| crystal | symmetry | theory | remark | result | experimental value |
|---|---|---|---|---|---|
| orthorhombic TlAgTiTe3 | #63 | DFT-r2SCAN | - | heat of formation -0.47 eV per atom | - |
| MnSiN2 | Pca21 | DFT-HSE06 | - | theoretical E_gap 3.74 eV | MnSiN2 (Pna21): band gap 3.5 eV (powder, diffuse reflectance) |
| orthorhombic PbTiS3 | #62 | r2SCAN with the gap of HSE06, with independent particles | - | optical constant k of the film at 248 nm 2.12; film refractive index at 248 nm 2.79 | - |
| TiV2O4 | Fd-3m | r2SCAN+U with independent particles and r2SCAN+U's gap, where absorption reaches 1 per μm | by direct transitions alone, 0.12 eV above the indirect gap | photon energy at which the absorption coefficient reaches 1 μm⁻¹ 1.44 eV | - |